HSE06 run on MgZn2HgSTe3 in Pm finished: computed lowest direct bandgap = 1.142 eV
HSE06 run on Sc6InGaN8 in C2 finished: computed lowest direct bandgap = 2.054 eV
LDA run on Cs4RbKP2 in P-6m2 finished: computed lowest direct bandgap = 0.434 eV
PBEsol run on rhombohedral NbAg3Se3Te in R3m, #160 finished: computed lowest direct bandgap = 1.679 eV
DD-PBE0 run on CBrN in P4/nmm, at 1 GPa finished: computed lowest direct bandgap = 8.643 eV
r2SCAN run on monoclinic Al7P2As3Sb2 in Cm, #8, on the lattice of Ga7P2As3Sb2 finished: computed lowest direct bandgap = 0.958 eV
TM run on triclinic C26H12S8 in P-1, #2 finished: computed lowest direct bandgap = 1.499 eV
HSE06 run on SnTiSe4 in P-42c, at 4.5 GPa (remark: doubtful) finished: computed lowest direct bandgap = 0.922 eV
HSE06 run on orthorhombic silver cadmium gallium sulfide (AgCd2GaS4) in Pmn21, #31, -3.6% uniaxial strain along [001] finished: computed lowest direct bandgap = 2.352 eV; vs measured: unstrained AgCd2GaS4 (Pmn21): band gap = 2.28 eV (single crystal, 297 K, optical absorption edge)
PBEsol run on rhombohedral CdPb4S3Se2 in R3m, #160, +1.5% biaxial strain in the (11-20) plane finished: computed lowest direct bandgap = 0.423 eV
HSE06 run on monoclinic TaBi2SbO8 in P2/c, #13 finished: computed lowest direct bandgap = 3.985 eV
r2SCAN run on tetragonal Li4OBr2 in I4/mmm, #139, +2% biaxial strain in the (110) plane finished: computed lowest direct bandgap = 5.529 eV
HSE06 run on TiSiO4 in I41/a, +4.5% uniaxial strain along [110], other dimensions held finished: computed lowest direct bandgap = 3.931 eV
HSE06@PBE run on orthorhombic Ge2N2O in Imm2, #44, +2% biaxial strain in the (100) plane finished: computed lowest direct bandgap = 4.150 eV
HSE06 run on orthorhombic ZnAg2GeS2Se2 in Fmm2, #42 finished: computed lowest direct bandgap = 1.108 eV
r2SCAN+SOC run on monoclinic Al2Ga2NAs3 in Cm, #8, on the lattice of Ga2Al2NP3 (remark: doubtful: the gap is so narrow that the bands may be crossed or inverted) finished: computed lowest direct bandgap = 0.077 eV
HSE06+D3 run on monoclinic zirconium platinum sulfide (ZrPtS4) in P2/m, #10 finished: computed lowest direct bandgap = 1.871 eV, directionally averaged hole effective mass (harmonic mean) = 0.573 mₑ
B1WC run on rhombohedral gold aluminum selenide (AuAlSe2) in R-3m, #166 finished: computed lowest direct bandgap = 2.676 eV
WC run on orthorhombic ZnCdSeTe in Pmm2, #25 finished: computed lowest direct bandgap = 0.492 eV
B3PW91 run on tetragonal MoBaO4, -1.5% biaxial strain in the (001) plane finished: computed lowest direct bandgap = 6.048 eV; vs measured: unstrained MoBaO4 (scheelite, I41/a): optical gap = 4.3 eV (powder, solid-state synthesis at 900 C, crystallite size 154 nm, UV-Vis absorption)
HSE06+D3 run on trigonal Ga2In4Te3Se3 in P3m1, #156, -2.4% biaxial strain in the (0001) plane finished: computed lowest direct bandgap = 1.368 eV, ΔE vs. the undeformed cell = 9.892 meV atom⁻¹, average in-plane normal stress (+ tensile, − compressive) = -2.214 GPa
r2SCAN run on rhombohedral zinc lead tin telluride (ZnPb2Sn2Te5) in R3m, #160 (remark: doubtful: this method may have relaxed the cell to another structure than the given one) finished: computed lowest direct bandgap = 0.596 eV
HSE06 run on orthorhombic lanthanum niobium oxide (La3NbO7) in Cmcm, #63 finished: computed lowest direct bandgap = 4.613 eV
GW (G0W0 from PBE) run on orthorhombic Zn3MgSTe3 in Amm2, #38, +2% uniaxial strain along [100] finished: computed lowest direct bandgap = 1.333 eV